Computed values

1. SnP₂Se₆ (space group R3): hybrid DFT (HSE06) theoretical smallest direct band-gap energy Eg,dir 1.58 eV
2. Mg3Ni7As4 (space group C2/m), (112) surface, no spin: DFT (r2SCAN) surface energy 1.1 J/m²
3. indium fluoride (InF₃) (space group R-3c): DFT (r2SCAN) calculated density 4.83 g/cm3, energy relative to competing phases -919 meV per atom, cohesive energy Ec 4.06 eV/atom; vs measured: density 4.39 g/cm³ (hexagonal, 298 K), cohesive energy 4.31 eV per atom (heats of formation)
4. La3RhPd (space group R3): DFT (r2SCAN) formation energy from the elements -0.7 eV/atom
5. SrCaSn (space group Pnma), (100) face: DFT (r2SCAN) ionization potential 2.4 eV
6. Sc₄V₂O₉ (space group P-3c1): hybrid DFT (HSE06) theoretical smallest direct band-gap energy Eg,dir 2.95 eV, calculated density 4.24 g/cm3, energy relative to competing phases 48 meV per atom
7. Zr6PtBi2 (space group P-62m): DFT (r2SCAN) calculated density 9.40 g/cm3, energy relative to competing phases -55 meV per atom, cohesive energy Ec 5.54 eV/atom, electronic density of states at the Fermi level N(EF) 0.63 per eV per atom
8. FeIr₇ (space group Fm-3m): DFT (r2SCAN) modulus of rigidity 210 GPa, Young's modulus (Y) 525 GPa
9. Ba₃In₂WO₉ (space group P-3m1): r2SCAN+rVV10 modulus of rigidity 80 GPa, Young's modulus (Y) 203 GPa
10. PbMo₆Se₈ Chevrel phase: DFT (r2SCAN) volume per atom 22 A^3/atom
11. Ca₂P₂S₆ (space group P2₁/c): r2SCAN+rVV10 magnetic moment per atom 0.0 μB/atom
12. Y2CSe (space group P63/mmc): DFT (r2SCAN) magnetic moment per atom 0.0 μB/atom
13. Sc2Se2S (space group Fddd): hybrid DFT (HSE06) theoretical VBM–CBM gap 1.5 eV
14. Na2GeO3 (space group Cmc21): DFT (r2SCAN) volume per atom 14 A^3/atom; vs measured: volume 13.78 Å³/atom (diffraction)
15. HgCdTe2 (space group R3m): GW (G₀W₀@r2SCAN) theoretical VBM–CBM gap 0.5 eV
16. mcbirneyite (copper(II) orthovanadate): r2SCAN+U bulk modulus B0 65 GPa; vs measured: bulk modulus 52 GPa (high-pressure synchrotron X-ray diffraction)